Calculated properties

Within HSE06+D3(BJ), α-V2O5 [Pmmn] (remark: without LO-TO splitting) is found to have an ω_max(Γ) of 1114 cm⁻¹. When it is measured, the highest zone-centre phonon is 992 cm⁻¹ (Raman spectroscopy).
Ga5P4Sb [I-4m2] (on the lattice of Ga5As4Sb) was studied in DFT-r2SCAN (remark: without LO-TO splitting), where its ω_max(Γ) equals 339 cm⁻¹.